GGA-PBEsol predicts that the Ta-Nb-Pt compound TaNbPt [Fmmm] has an average volume per atom of 17 Å^3/atom.
HSE predicts that ordered ZnSi0.5Ge0.5PSb [P1] (1/1 SL) has an average distance from Ge to its 4 nearest neighbors of 2.491 Å.
r²SCAN predicts that hcp In [P63/mmc] has a density of states within about 0.4 eV of the Fermi energy of 0.455 states/eV per atom.
MACE-MPA-0 (machine-learned potential) predicts that TaTiCo6 [P4/nmm] (2 + 2 superlattice) has a Hill shear modulus of 82.11 GPa, a Young's modulus (Voigt–Reuss–Hill average) of 215.9 GPa, a Poisson's ratio (Voigt–Reuss–Hill average) of 0.315, a longitudinal sound speed in the polycrystalline material of 5.505 km/s, a transverse wave speed cT in a polycrystalline solid of 2.862 km/s and a Debye characteristic temperature from elastic data of 415.8 K.
GGA-PBEsol gives the Sc-Al compound Sc2Al [P63/mmc] an average volume per atom of 21 Å^3/atom.
MACE-MPA-0 (machine-learned potential) predicts that Al2Pt2Co2TiTa [P2/m] (2/2 SL) has an average volume per atom of 14 Å^3/atom.
HSE gives the Sc-Au-Cu-Cd compound Sc4AuCu2Cd [R-3m] an average volume per atom of 19 Å^3/atom.
r²SCAN predicts that MgMnSe2 (magnesium manganese selenide) [P4/nmm] (2/2 SL) (remark: not the ground state) has a maximum spin magnetic moment on a single atom of 4.611 Bohr magnetons.
EAM (force field) predicts that the Ti-Ta-Cu compound TiTaCu [P4/nmm] has a Hill shear modulus of 39.94 GPa, a Young's modulus (Voigt–Reuss–Hill average) of 106.5 GPa, an elastic tensor component C11 of 119.7 GPa, an elastic tensor component C12 of 93.78 GPa, an elastic tensor component C13 of 97.37 GPa and an elastic tensor component C33 of 152.6 GPa.
LDA predicts that GaAl2WTiHf [P2/m] (2/2 SL) (remark: doubtful: it includes the strain energy of another functional's geometry) has a formation energy per atom of -0.3 eV/atom.
r2SCAN+D3(BJ) predicts that an atomically thin sheet of ErHCl (parallel-stacked bilayer, Cl on top of Cl) (remark: doubtful) has a vacuum work function of 4.0 eV.
r2SCAN+D3(BJ) gives RbCuC2 [P4/mmm] (remark: doubtful: it includes the strain energy of another functional's geometry) a formation energy per atom of 0.2 eV/atom.
r²SCAN predicts that CrB-type VB has a density of states within about 0.4 eV of the Fermi energy of 0.303 states/eV per atom.
r²SCAN gives Y3HfO (yttrium hafnium oxide) [Pm-3m] a density of states within about 0.4 eV of the Fermi energy of 1.059 states/eV per atom.
r²SCAN gives the Sc-Cu compound Sc3Cu2 [P-3m1] a computed electronic band gap of 0.0 eV.
GGA-PBEsol predicts that ordered Sn0.5Ge0.5Se0.25S0.25Te0.5 [Pc] (2/2 SL) (remark: doubtful) has a hole effective mass (harmonic mean over directions) of 0.184 m_0.
PET-OMAD-S (machine-learned potential) gives PtYSiGe [C2/m] (2/2 SL) a formation energy per atom of -1.0 eV/atom.
vdW-DF-C09 predicts that ordered Mg0.25Cd0.25Hg0.5Se [Pmm2] (remark: doubtful: the gap is so narrow that the bands may be inverted) has a hole effective mass (harmonic mean over directions) of 0.083 m_0.
HSE gives In3P2As [I-4m2] a computed electronic band gap of 1.0 eV.
MS1 gives NdGa2Sb (neodymium gallium antimonide) [P4/mmm] (remark: doubtful: the cells may be in different spin or electronic states, so their differences needn't come from the stated change) a density of states within about 0.4 eV of the Fermi energy of 0.850 states/eV per atom, a spin polarization near EF of 49.53 % and a maximum spin magnetic moment on a single atom of 2.894 Bohr magnetons.
HSE predicts that IrSnS (iridium tin sulfide) [P21/c] has a formation energy per atom of -0.6 eV/atom.
HSE predicts that Cu2GeS3 [Imm2] (remark: doubtful) has a computed electronic band gap of 0.7 eV. When Cu2GeS3 (Cc) is measured, the band gap is 1.65 eV (powder, 295 K, quantum-efficiency edge).
r²SCAN gives the Hf-Cu-Pd compound Hf2CuPd [P21/m] (4/4 SL) an average distance from Pd to its 14 nearest neighbors of 3.011 Å and an average distance from Cu to its 14 nearest neighbors of 2.938 Å.
LDA gives a sheet of NbSeTe (two layers, turned 180°, Se over Nb) (remark: doubtful) a vacuum work function of 5.3 eV.
HSE gives RbAlBiH [R3m] an average volume per atom of 29 Å^3/atom.
TASK gives an atomically thin sheet of LaFI2 an ionisation energy of 7.0 eV.
HSE06+D3 predicts that an atomically thin sheet of VSe2H (double layer, interlayer rotation 180°, Se–Se eclipsed across the interface) has a length of lattice vector a of 3.206 Å, a vertical height h between the lowest and highest atoms of 10.46 Å and an interlayer separation d (center to center) of 7.129 Å.
r²SCAN gives the Zr-Sn compound ZrSn [Cmcm] (remark: doubtful: it includes the strain energy of another functional's geometry) a formation energy per atom of -0.5 eV/atom.
HSEsol predicts that CaCoSi [P4/nmm] has a density of states within about 0.4 eV of the Fermi energy of 0.370 states/eV per atom.
PET-OMat-S (machine-learned potential) gives the Sc-Ti-Ga compound ScTiGa [P4/nmm] a formation energy per atom of -0.4 eV/atom.
r2SCAN+rVV10 predicts that HfTiCr4 [F-43m] (1 + 1 superlattice) has an average volume per atom of 14 Å^3/atom.
PET-MAD-S 1.6 (machine-learned potential) predicts that Lu2SbBi [R-3m] has an average volume per atom of 28 Å^3/atom.